1. In6V6Hf (space group Cmmm): DFT-PBE largest spin moment on one atom 0.750 μB
2. NiCs2F5 (space group C2/m): PBE+U largest spin moment on one atom 2.290 μB
3. TlV2CrF11 (space group C2/m): PBE+U largest spin moment on one atom 2.900 μB
4. Ni2Rb2O3F2 (space group C2/m): PBE+U largest spin moment on one atom 2.030 μB
5. cubic Rh2CuO4, (001) biaxial strain, ε = +1%: DFT-PBE largest spin moment on one atom 0.167 μB; vs lab value: unstrained Rh2CuO4 (tetragonally distorted spinel, I41/amd): ordered moment 0.56 μB (powder, for Cu, 4 K, neutron scattering)
6. MnLaPO (space group P4/nmm), 4 GPa: DFT-PBEsol (remark: doubtful) largest spin moment on one atom 1.051 μB; vs lab value: MnLaPO (ZrCuSiAs type tetragonal, P4/nmm) at ambient pressure: ordered moment 3.28 μB (powder, for Mn, neutron diffraction)
7. ilmenite-type cobalt(II) titanate, (10-10) biaxial strain, ε = -3%: DFT-PBE largest spin moment on one atom 2.409 μB, energy relative to the unstrained cell 15.09 meV/atom, mean in-plane stress, positive in tension -7.794 GPa; vs lab value: unstrained CoTiO3 (ilmenite, R-3): ordered moment 3.08 μB (for Co, 1.5 K, neutron powder diffraction)
8. TlNiKF6 (space group Imma): DFT-r2SCAN largest spin moment on one atom 1.740 μB
9. Rb6FeGe2O8 (space group P-1): PBE+U largest spin moment on one atom 3.720 μB
10. TiKH3 (space group Pm-3m): DFT-r2SCAN (remark: not the ground state) largest spin moment on one atom 1.466 μB
11. Rh2VO6 (space group P4_2/mnm): DFT-r2SCAN largest spin moment on one atom 0.840 μB
12. V2Sr3BaO8 (space group Cm): DFT-r2SCAN largest spin moment on one atom 0.910 μB
13. Mn3Sn (space group P63/mmc), -0.5% biaxial strain in the (0001) plane: DFT-PBE largest spin moment on one atom 1.806 μB; vs lab value: unstrained Mn3Sn (P63/mmc): ordered moment 3 μB (for Mn, by neutron diffraction)
14. IrMgBa2O6 (space group Fm-3m): PW91 largest spin moment on one atom 1.277 μB
15. ZnFe6O8 (space group Fm-3m): PBE+U largest spin moment on one atom 3.610 μB
16. Mn2La2O3Se2 (space group I4/mmm), -3% [100] uniaxial strain, lateral dimensions fixed: DFT (LDA) largest spin moment on one atom 4.430 μB; vs lab value: unstrained Mn2La2O3Se2 (I4/mmm): ordered moment 4.223 μB (for Mn, 12 K, time-of-flight neutron powder diffraction)
17. ZnMnSe2 (space group C2/m), (001) biaxial strain, ε = -2%: DFT-PBEsol largest spin moment on one atom 3.978 μB, energy relative to the unstrained cell 6.178 meV/atom, mean in-plane stress, positive in tension -2.510 GPa
18. MnSbS3 (space group R-3), -2.4% biaxial strain parallel to (0001), zero out-of-plane strain: r²SCAN+rVV10 largest spin moment on one atom 2.890 μB
19. VTiO3 (space group R-3): DFT-r2SCAN (remark: not the ground state) largest spin moment on one atom 2.164 μB
20. FeBi2ScO6 (space group R3): mBJ largest spin moment on one atom 4.118 μB
21. potassium chromium disulfide (space group R-3m): AM05 largest spin moment on one atom 2.797 μB; vs lab value: ordered moment 3.04 μB (for Cr, powder neutron diffraction)
22. Ti2FeMnO6 (space group R3), 1.5 GPa: DFT-r2SCAN largest spin moment on one atom 3.981 μB
23. titanium tribromide, two-dimensional crystal, biaxial in-plane strain ε = +1.5%: DFT-HSE06 largest spin moment on one atom 0.927 μB
24. HgCuCl4 (space group P-4m2): DFT-r2SCAN largest spin moment on one atom 0.566 μB
25. MnBi2Se4 (space group R-3m): rev-vdW-DF2 largest spin moment on one atom 4.240 μB; vs lab value: MnBi2Se4 (C2/m): ordered moment 3.45 μB (single crystal, for Mn, 4.2 K, single-crystal neutron diffraction)
26. RhVCd3O6 (space group P-1): PBE+U largest spin moment on one atom 1.910 μB
27. V2LiNa3O7 (space group C222_1): PBE+U largest spin moment on one atom 0.000 μB
28. WCoSr2S6 (space group Fm-3m): DFT-PBE largest spin moment on one atom 1.191 μB
29. Li2MnO2 (space group P-3m1), +0.5% uniaxial strain along [0001]: DFT (LDA) largest spin moment on one atom 4.286 μB
30. Ni4LaSr2O8 (space group Amm2): DFT-r2SCAN largest spin moment on one atom 1.540 μB
31. nickel chromate (space group Cmcm): DFT (LDA) largest spin moment on one atom 1.002 μB
32. VF2 (space group P42/mnm), -0.5% biaxial strain in the (001) plane: WC+U largest spin moment on one atom 2.473 μB